[PET-MAD-S 1.6 (machine-learned potential)] Pd4CuGaAs [P4/mmm], neutral Ga vacancy, 28-atom cell, from the pure elements: formation energy = 2.45 eV
[PBE0+SOC] Be2Zn4TeSe5 [Cm]: volume = 22.0 Å³ per atom
[LDA] CsK₂CdF₅ [Immm]: volume = 17.6 Å³ per atom
[HSE06] CuIrS₂ (100) surface [P2/m], d_slab = 11.8 Å: electron affinity = 2.83 eV
[PBEsol] Co4Cu7Al [Cm]: density of states within about 0.4 eV of the Fermi level = 0.833 states/eV per atom, spin polarisation near the Fermi level = -51.88 %, largest spin moment on one atom = 1.397 μB
[HSE06] InAlTe3 [R3m], Ga substituting for Al, 1 in 7: density of states within about 0.4 eV of the Fermi level = 0.028 states/eV per atom
[HSE06] NaBa₃SbO₆ [R-3c]: calculated widest gap near the Fermi level = 4.676 eV, calculated gap between filled and empty levels = 4.676 eV
[HSE06] WPt₈ (001) surface [I4/mmm], d_slab = 3.9 Å: density of states within about 0.2 eV of the Fermi level = 0.637 states/eV per atom
[HSE06] Sr4Sb2N, (100) film, about 10 Å thick (on the ordered crystal's own axes), with P for the outermost Sb: work function = 3.31 eV
[HSE06] Nb₂PtNi [P4/mmm], neutral Va_{Pt}, relative to the pure elements, supercell of 32 atoms (remark: doubtful: it includes the strain energy of another functional's geometry): formation energy = 4.26 eV
[PBEsol] YS₂ [C2/m], Zr_{Y}, 1 out of 8 (remark: doubtful: the moment doesn't fit the electron count, so bands are partly filled on this k-mesh): net spin moment of the cell = 0.702 μB, largest spin moment on one atom = 0.229 μB
[HSE06] MgPb₂HgSe₄ [I-42m]: formation energy = -0.58 eV per atom
[evGW0@r2SCAN] Ga₂TeSe [P6₃mc], two-dimensional structure, 2L: calculated smallest direct gap = 2.308 eV [expt.: GaTe0.5Se0.5 (alloy, monoclinic, C2/m): band gap 1.8 eV (nanostructure, photoluminescence)]
[DD-r2SCANH] SbTaO₄ [Pnna], Mo_{Ta}, 1 out of 8: calculated gap between filled and empty levels = 2.523 eV, net spin moment of the cell = 1 μB, largest spin moment on one atom = 0.532 μB
[r2SCAN] GdCuGe (11-20) surface [P6₃/mmc], d_slab = 4.2 Å: largest spin moment on one atom = 7.064 μB
[PBEsol] layered perovskite Sr₂RuO₄ [I4/mmm], Cl_{O} (next to 2 Ru), 12.5% Cl doping: density of states within about 0.4 eV of the Fermi level = 0.455 states/eV per atom
[HISS] litharge (PbO), Zr_{Pb}, 1 out of 16: calculated widest gap near the Fermi level = 2.099 eV, calculated gap between filled and empty levels = 0.000 eV [expt.: undoped PbO (litharge (α, tetragonal), P4/nmm): band gap 1.9 eV]
[r2SCAN] Ca3AuIn3Ge2 [P31m]: lattice constant a = 7.373 Å, lattice constant c = 4.495 Å
[r2SCAN+rVV10] TaNbCo4 [P-6m2], neutral Co vacancy (site 3 of 3), 36-atom cell: density of states within about 0.4 eV of the Fermi level = 1.173 states/eV per atom, spin polarisation near the Fermi level = -13.35 %, net spin moment of the cell = 39.95 μB, largest spin moment on one atom = 1.751 μB
[r2SCAN] Mn₃Ni (100) surface [I4/mmm], d_slab = 8.7 Å (remark: doubtful): density of states within about 0.2 eV of the Fermi level = 1.014 states/eV per atom, spin polarisation near the Fermi level = -25.41 %, largest spin moment on one atom = 3.682 μB
[r2SCAN+D3(BJ)-ATM] TiHg₂Cd [P4/mmm], neutral Va_{Hg}, relative to the pure elements, supercell of 32 atoms (remark: doubtful: it includes the strain energy of another functional's geometry): formation energy = 1.08 eV
[LDA] Sn₃Ge₄Si₅ [Pm], neutral Va_{Si} (site 5 of 5), relative to the pure elements, supercell of 24 atoms (remark: doubtful: it includes the strain energy of another functional's geometry): formation energy = 1.90 eV
[HSE06] InAl4P4As [Imm2], (100) surface, 7.9 Å film: ionization potential = 5.91 eV
[r2SCAN] Sn₅Se₆ (010) surface [C2/m], d_slab = 12.3 Å: surface energy = 0.39 J/m²